{"formula": "Sr3Mg2Cu2As4", "sg": "P-3m1, No. 164", "xc": "HSE", "lattice constant a [Å]": 4.348, "c-axis lattice parameter [Å]": 15.99, "calculated density [g/cc]": 4.681, "⟨d_NN⟩ [Å]": 2.753}
{"formula": "Ru3Ni2Al5", "sg": "P2/m, No. 10", "xc": "r²SCAN", "lattice constant a [Å]": 6.473, "cell length b [Å]": 3.022, "c-axis lattice parameter [Å]": 6.493, "calculated density [g/cc]": 7.262, "⟨d_NN⟩ [Å]": 2.507, "angle between the a and c axes of the conventional cell [deg]": 90.45}
{"formula": "Ca2LaInSi", "sg": "I4mm", "case": "-1% biaxial strain in the (001) plane", "xc": "r²SCAN", "lattice constant a [Å]": 4.624, "c-axis lattice parameter [Å]": 13.69, "calculated density [g/cc]": 4.108, "⟨d_NN⟩ [Å]": 2.951, "shortest center-to-vertex distance in the In coordination polyhedron [Å]": 2.614, "longest In–X distance (X = first-shell neighbor) [Å]": 2.614}
{"formula": "MnCo2InN", "sg": "P4/mmm, No. 123", "case": "-0.8% [001] uniaxial strain", "xc": "GGA-PBEsol", "lattice constant a [Å]": 3.840, "c-axis lattice parameter [Å]": 3.770, "calculated density [g/cc]": 9.010, "⟨d_NN⟩ [Å]": 2.060, "shortest center-to-vertex distance in the N coordination polyhedron [Å]": 1.885, "longest N–X distance (X = first-shell neighbor) [Å]": 1.920}
{"formula": "Hf3ZrSe3Te5", "sg": "P3m1, No. 156", "case": "under 3 GPa", "xc": "r²SCAN+D3(BJ)", "lattice constant a [Å]": 3.816, "c-axis lattice parameter [Å]": 25.14, "calculated density [g/cc]": 7.863, "⟨d_NN⟩ [Å]": 2.752, "shortest center-to-vertex distance in the Te coordination polyhedron [Å]": 2.837, "longest Te–X distance (X = first-shell neighbor) [Å]": 2.885}
{"formula": "GdNiPd3In", "sg": "R3m, No. 160", "xc": "GGA-PBEsol", "lattice constant a [Å]": 5.316, "c-axis lattice parameter [Å]": 12.32, "calculated density [g/cc]": 10.74, "⟨d_NN⟩ [Å]": 2.690}
{"formula": "Ti4CoZn3", "sg": "P4/mmm, No. 123", "xc": "r²SCAN", "lattice constant a [Å]": 3.047, "c-axis lattice parameter [Å]": 12.58, "calculated density [g/cc]": 6.350, "⟨d_NN⟩ [Å]": 2.653}
{"formula": "Ag5Si", "sg": "Amm2", "case": "+2% uniaxial strain along [100]", "xc": "r²SCAN", "lattice constant a [Å]": 4.778, "cell length b [Å]": 2.852, "c-axis lattice parameter [Å]": 14.99, "calculated density [g/cc]": 9.228, "⟨d_NN⟩ [Å]": 2.841, "shortest center-to-vertex distance in the Si coordination polyhedron [Å]": 2.833}
{"formula": "Sc2Cu2Ga", "sg": "P4/mbm, No. 127", "case": "-1.2% [110] uniaxial strain", "xc": "r²SCAN", "lattice constant a [Å]": 6.868, "c-axis lattice parameter [Å]": 3.556, "calculated density [g/cc]": 5.678, "⟨d_NN⟩ [Å]": 2.574, "shortest center-to-vertex distance in the Ga coordination polyhedron [Å]": 2.700, "longest Ga–X distance (X = first-shell neighbor) [Å]": 2.723}
{"formula": "Na2BaSrB2O6", "sg": "Cm", "case": "-2% biaxial strain in the (100) plane", "xc": "HSE", "lattice constant a [Å]": 9.506, "cell length b [Å]": 5.377, "c-axis lattice parameter [Å]": 6.037, "calculated density [g/cc]": 4.253, "⟨d_NN⟩ [Å]": 1.742, "shortest center-to-vertex distance in the Ba coordination polyhedron [Å]": 2.705}
{"formula": "Ni2BC", "sg": "Pm", "xc": "r²SCAN", "lattice constant a [Å]": 3.283, "cell length b [Å]": 2.756, "c-axis lattice parameter [Å]": 3.889, "calculated density [g/cc]": 7.294, "⟨d_NN⟩ [Å]": 1.802}
{"formula": "barium nickel trioxide", "sg": "P6_3mc, No. 186", "case": "(0001) plane strained biaxially by +2.25%", "xc": "GGA-PBEsol", "lattice constant a [Å]": 5.734, "c-axis lattice parameter [Å]": 4.769, "calculated density [g/cc]": 5.968, "⟨d_NN⟩ [Å]": 2.071, "shortest center-to-vertex distance in the Ni coordination polyhedron [Å]": 1.872, "longest Ni–X distance (X = first-shell neighbor) [Å]": 1.875, "lab value": "unstrained BaNiO3 (P63mc): a = 5.631, c = 4.808 Å (diffraction)"}
{"formula": "carbon diselenide", "sg": "P4_2/mnm, No. 136", "xc": "r²SCAN+D3(BJ)", "remark": "doubtful", "lattice constant a [Å]": 5.785, "c-axis lattice parameter [Å]": 5.557}
{"formula": "Sc5Sb4S", "sg": "Immm", "case": "-0.8% uniaxial strain along [010]", "xc": "r²SCAN", "lattice constant a [Å]": 4.051, "cell length b [Å]": 5.751, "c-axis lattice parameter [Å]": 20.48, "calculated density [g/cc]": 5.177, "⟨d_NN⟩ [Å]": 2.836, "shortest center-to-vertex distance in the Sb coordination polyhedron [Å]": 2.876}
{"formula": "TiCo6Al6", "sg": "Immm, No. 71", "xc": "GGA-PBEsol", "lattice constant a [Å]": 4.863, "cell length b [Å]": 7.987, "c-axis lattice parameter [Å]": 8.342, "calculated density [g/cc]": 5.775, "⟨d_NN⟩ [Å]": 2.450, "shortest center-to-vertex distance in the Ti coordination polyhedron [Å]": 2.637}
{"formula": "NiCu4", "sg": "P42/m", "case": "at 8 GPa", "xc": "r²SCAN", "lattice constant a [Å]": 5.583, "c-axis lattice parameter [Å]": 6.906, "calculated density [g/cc]": 9.653, "⟨d_NN⟩ [Å]": 2.460, "shortest center-to-vertex distance in the Ni coordination polyhedron [Å]": 2.459, "longest Ni–X distance (X = first-shell neighbor) [Å]": 2.498}
{"formula": "C4H12I4N2", "sg": "P-1", "case": "at 6 GPa", "xc": "HSE", "lattice constant a [Å]": 6.109, "cell length b [Å]": 6.925, "c-axis lattice parameter [Å]": 7.655, "calculated density [g/cc]": 3.867, "⟨d_NN⟩ [Å]": 1.352, "shortest center-to-vertex distance in the C coordination polyhedron [Å]": 1.082, "lab value": "C4H12I4N2 (P-1): a = 6.519, b = 7.495, c = 8.131 Å (single crystal, 295 K, single-crystal X-ray diffraction, on the paper's own axes)"}
{"formula": "CaCdCu4O6", "sg": "Pmm2, No. 25", "case": "(001) plane strained biaxially by +0.5%", "xc": "r²SCAN", "lattice constant a [Å]": 4.052, "cell length b [Å]": 10.16, "c-axis lattice parameter [Å]": 3.517, "calculated density [g/cc]": 5.766, "⟨d_NN⟩ [Å]": 1.941, "shortest center-to-vertex distance in the O coordination polyhedron [Å]": 1.867}
{"formula": "Pt3Ni3Ge4", "sg": "Cm, No. 8", "xc": "r²SCAN", "lattice constant a [Å]": 11.84, "cell length b [Å]": 3.384, "c-axis lattice parameter [Å]": 7.280, "calculated density [g/cc]": 11.98, "⟨d_NN⟩ [Å]": 2.440, "angle between the a and c axes of the conventional cell [deg]": 90.71}
{"formula": "In4AlAs5", "sg": "Cm, No. 8", "case": "(100) plane strained biaxially by +0.75%", "xc": "HSE", "lattice constant a [Å]": 14.09, "cell length b [Å]": 4.285, "c-axis lattice parameter [Å]": 10.49, "calculated density [g/cc]": 5.208, "⟨d_NN⟩ [Å]": 2.574, "shortest center-to-vertex distance in the In coordination polyhedron [Å]": 2.631}
{"formula": "KNaSrCaI6", "sg": "R3, No. 146", "xc": "GGA-PBEsol", "lattice constant a [Å]": 8.240, "c-axis lattice parameter [Å]": 21.62, "calculated density [g/cc]": 3.727, "⟨d_NN⟩ [Å]": 3.165, "shortest center-to-vertex distance in the K coordination polyhedron [Å]": 3.387, "longest K–X distance (X = first-shell neighbor) [Å]": 3.574}
{"formula": "Cd4ZnSTeSe3", "sg": "C2, No. 5", "case": "+1.6% [010] uniaxial strain", "xc": "r²SCAN", "lattice constant a [Å]": 6.023, "cell length b [Å]": 30.97, "c-axis lattice parameter [Å]": 6.030, "calculated density [g/cc]": 5.384, "⟨d_NN⟩ [Å]": 2.593, "shortest center-to-vertex distance in the Cd coordination polyhedron [Å]": 2.561}
{"formula": "MnPtNiSn", "sg": "F-43m, No. 216", "case": "under 4 GPa", "xc": "GGA-PBEsol", "lattice constant a [Å]": 6.144, "calculated density [g/cc]": 12.24, "⟨d_NN⟩ [Å]": 2.660, "⟨d_NN⟩ (Sn site, 8-fold coordination) [Å]": 2.660}
{"formula": "Ba3Sc4O9", "sg": "R-3, No. 148", "case": "(0001) plane strained biaxially by -3%", "xc": "GGA-PBEsol", "lattice constant a [Å]": 5.584, "c-axis lattice parameter [Å]": 24.05, "calculated density [g/cc]": 5.643, "⟨d_NN⟩ [Å]": 2.158, "shortest center-to-vertex distance in the Sc coordination polyhedron [Å]": 2.031, "longest Sc–X distance (X = first-shell neighbor) [Å]": 2.188}